Calculated properties

Calculations on Zr3Mo2VN6 (P3m1) with DFT (PBEsol) yield a net moment of 0.03 μB/atom.
With rSCAN, we obtain for tetragonal Al2CoIr (P4/mmm, no. 123) (+1% uniaxial deformation along [110]) a net moment of 0.08 μB/atom.
Calculations on rhombohedral MoV3O6 (R3, no. 146) (biaxially strained by +2.4% in the (0001) plane, cell otherwise fixed) with DFT (PBEsol) (remark: doubtful) yield a net moment of 0.31 μB/atom.
Calculations on an isolated sheet of cobalt chloride (uniaxial Δa/a_0 = +1.5%, with a the shortest lattice vector) with HSE03 yield a net moment of 1.00 μB/atom.
With PBE+U, we obtain for Ba2NiO3F (P4/nmm) a net moment of 0.14 μB/atom.
With r2SCAN meta-GGA, we obtain for CaNi2Nb2O7 (I4/mmm) a net moment of 0.21 μB/atom.
With r2SCAN meta-GGA, we obtain for CoNi3 (Cmmm) (+2% biaxial strain in the (001) plane, other dimensions held) a net moment of 1.02 μB/atom. As measured, unstrained Co0.25Ni0.75 (alloy, Fm-3m) has a saturation moment per atom of 0.89 μB.
Calculations on hausmannite (manganese(II,III) oxide) (+1% (100) biaxial strain) with HSE06 hybrid DFT (remark: not the ground state) yield a net moment of 1.86 μB/atom. Experiment gives unstrained Mn3O4 (body-centred tetragonal, I41/amd) a saturation moment per atom of 0.264 μB.
With r2SCAN meta-GGA, we obtain for rhombohedral bismuth ferrite (R3c, no. 161) (ferromagnetic order) a net moment of 0.96 μB/atom. Experiment gives BiFeO3 (perovskite) a saturation moment per atom of 0.01 μB (in a saturating field, 5 K, weak ferromagnetism of canted antiferromagnet, epitaxial film, SQUID magnetometry).
With r2SCAN meta-GGA, we obtain for tetragonal V2PrLaO6 (P4/mmm, no. 123) (remark: doubtful) a net moment of 0.60 μB/atom.
With DFT (PBE), we obtain for Dy2O3 (P-3m1) a net moment of 2.00 μB/atom.
With DFT (PBE), we obtain for ZrMoMnOs (I-4m2) a net moment of 0.00 μB/atom.
Calculations on Ni8CN (P4/mmm) (spins ferromagnetic) with DFT-LDA yield a net moment of 0.22 μB/atom.
Calculations on orthorhombic Cu2NiCo (Cmmm, no. 65) with DFT (PBE) yield a net moment of 0.51 μB/atom.
With DFT (PBE), we obtain for orthorhombic Hg2Au10CrMg3 (Pmm2, no. 25) a net moment of 0.22 μB/atom.
With PW91, we obtain for ZnCo2Ge (Fm-3m) a net moment of 0.10 μB/atom.
With HSE03, we obtain for orthorhombic chromium sulfide bromide (Pmmn, no. 59) a net moment of 1.00 μB/atom. As measured, it has a saturation moment per atom of 0.9167 μB (orthorhombic layered van der Waals, single crystal, in a saturating field, magnetization).
Calculations on tetragonal PdIrFe2 (P4/mmm, no. 123) (+0.8% (001) biaxial strain) with RPBE yield a net moment of 0.00 μB/atom.
With r2SCAN meta-GGA, we obtain for trigonal CrNbTiN3 (P-3m1, no. 164) (P-3m1-ordered, unlike-pair fraction 33%) a net moment of 0.33 μB/atom.
With DFT (PBE), we obtain for tetragonal Co2La2O3Se2 (I4/mmm, no. 139) (opposite spins on successive (101) layers) a net moment of 0.00 μB/atom.
With DFT-LDA, we obtain for cubic MnTiSr2O6 (Fm-3m, no. 225) (+2.4% (001) biaxial strain) a net moment of 0.30 μB/atom.
Calculations on hexagonal Ni3Mn3AsP2 (P-6, no. 174) with r2SCAN meta-GGA (remark: not the ground state) yield a net moment of 1.12 μB/atom.
With PBE+U, we obtain for trigonal ZnEu2Ge3 (P-3m1, no. 164) a net moment of 0.00 μB/atom.
Calculations on orthorhombic ZnV3O6 (Cmmm, no. 65) with PBE+U yield a net moment of 0.50 μB/atom.
Calculations on orthorhombic NiPtFePd (Pmmm, no. 47) with DFT-LDA yield a net moment of 1.09 μB/atom.
Calculations on stannite-type FeCu2GeSe4 (fixed Cu2FeSnSe4 cell) with DFT-LDA yield a net moment of 0.00 μB/atom.
Calculations on FeOCl (P2/c) (-1.5% uniaxial strain along [100], other dimensions held) with LDA+U yield a net moment of 0.00 μB/atom.
Calculations on Sb2TiAlO6 (Pmm2) (on the lattice of Sb2TiFeO6) with DFT (PBEsol) yield a net moment of 0.07 μB/atom.
With DFT (PBEsol), we obtain for cubic CaRuO3 (Pm-3m) a net moment of 0.34 μB/atom.
Calculations on tetragonal MnHfPb2O6 (P4mm, no. 99) with r2SCAN meta-GGA yield a net moment of 0.30 μB/atom.
With DFT (PBEsol), we obtain for CrNbS2O10 (P4) (+3% uniaxial strain along [100], other dimensions held) a net moment of 0.19 μB/atom.
With WC, we obtain for D03 triiron silicide (at 5 GPa) a net moment of 1.17 μB/atom. In the lab, Fe3Si (Fm-3m) at ambient pressure shows a saturation moment per atom of 1.2 μB (saturation magnetization).